Computed values

W2Mo2SeTe7 in Pm, +2% biaxial strain in the (001) plane / PBE+D3(BJ) / volume: 24.4 Å³/atom
white tin (Sn) / SevenNet-0 (machine-learned potential) / volume: 28.8 Å³/atom; vs observed: volume 27.05 Å³/atom (diffraction)
FeCo2Ni4Au in Pmm2, #25 / PBEsol / volume: 11.3 Å³/atom
NaCoO2 in Pmmn / MACE-MPA-0 (machine-learned potential) (remark: doubtful: it relaxed to a cell whose proportions differ from the given one's by over 8%) / energy relative to the R-3m structure: 14.84 meV/atom
Mg2ZnO3 in P-3m1, #164, uniaxial [0001] strain of +3% / LDA / calculated band gap: 2.64 eV
HgZnSTe in R3m, #160 / PBEsol / formation energy: -0.27 eV/atom
1T-SnSe2 / PBE+D3(BJ) / lowest optical phonon at the zone centre (negative if imaginary): 123.6 cm⁻¹
RbAlPBr in Cc, #9 / PET-MAD-S 1.6 (machine-learned potential) / volume: 32.2 Å³/atom